First-principles data

formula; space group; functional; result; measured
CoLa2O6Ti; C2/m, No. 12; r2SCAN+U; net spin moment 0.00 μ_B/atom; -
NaNiO4Ti; P2_1/m, No. 11; r²SCAN; bulk modulus B0 83 GPa; -
F6MnNi; R-3, No. 148; r²SCAN; cell volume per atom 11.4 Å^3/atom; -
CeCsS2; R-3m, No. 166; r²SCAN; net spin moment 0.25 μ_B/atom; -
AuC4Rb3; I4/mmm, No. 139; r²SCAN; "ρ 3.44 g/cm³; energy above the convex hull of competing phases 304 meV per atom; atomisation energy per atom 4.33 eV per atom"; -
ordered AgSe3.5S5.5; P1, No. 1; GGA-PBE; "ρ 2.79 g/cm³; energy above the convex hull of competing phases 47 meV per atom; atomisation energy per atom 2.82 eV per atom"; -
AuMg3; P6_3/mmc, No. 194; r²SCAN; formation energy from the elements -0.42 eV per atom; -
F6HLu2Na; C2/m, No. 12; HSE; formation energy from the elements -3.46 eV per atom; -
tetragonal Br5CsPb2; -; diffusion Monte Carlo on cohesion (with LDA's fixed nodes); cohesive energy E_coh from diffusion quantum Monte Carlo 3.05 eV per atom; -
CaClLuO2; P2/m, No. 10; r2SCAN+U; net spin moment 0.00 μ_B/atom; -
Ag2Br6Re; R-3, No. 148; r2SCAN+rVV10; cell volume per atom 26.3 Å^3/atom; -
GaLiPt2; Fm-3m, No. 225; r²SCAN; "ρ 14.35 g/cm³; atomisation energy per atom 4.70 eV per atom; density of states at the Fermi level 0.51 per eV per atom"; -
O2SrZn; Pnma, No. 62; r2SCAN+rVV10; net spin moment 0.00 μ_B/atom; -
Hf4NiPt; P4/nbm, No. 125; GGA-PBE; cell volume per atom 19.0 Å^3/atom; -
CaCr2O4; Cmcm; r2SCAN+U; "largest atom-resolved magnetic moment 2.36 μ_B; magnetisation μ0M 0.00 T; energy by which FM order is favored over the best competing order -29 meV per magnetic atom"; CaCr2O4 (Pnma): ordered moment 2.88 μB (for Cr, 1.5 K, neutron powder diffraction)
AlNaNi2O4; Cmmm, No. 65; r2SCAN+U; calculated bandgap 3.43 eV; -